First-principles data

[DFT (PBEsol)] ordered BaHf0.5Zr0.5O3 in Fm-3m: electron band mass = 0.47 mₑ
[DFT (PBEsol)] ordered In0.5Ga0.5Te in I4/mcm, +1.6% uniaxial deformation along [001]: strain-induced change in total energy = 1.328 meV atom⁻¹, uniaxial normal stress (compression negative) = 0.956 GPa
[SevenNet-0 (machine-learned potential)] Au2HgSiTe4 in I-42m: ΔH_f = -0.14 eV per atom
[PET-OMat-S+D3(BJ) (machine-learned potential)] TiSiC2 in P3m1: bulk elastic modulus = 183 GPa
[PET-OMat-S (machine-learned potential)] Zr2AgC in P63/mmc: V/N = 17.4 Å³ per atom
[r2SCAN meta-GGA] VSeO4 in P21/c, ISPIN = 1: b = 10.08 Å, c = 7.748 Å, density = 4.233 g cm⁻³, mean NN distance = 1.682 Å; vs experimental value: VSeO4 (P21/c): a = 4.017, b = 9.788, c = 8.001 Å (on the paper's own axes)
[DFT (PBEsol)] AgRu3Si2 in P6/mmm: total magnetic moment per atom = 0.32 μ_B/atom
[DFT (PBEsol)] Bi2SbAsSe3Te3, two-dimensional structure, biaxial strain ε_∥ = +2%: electron band mass = 0.09 mₑ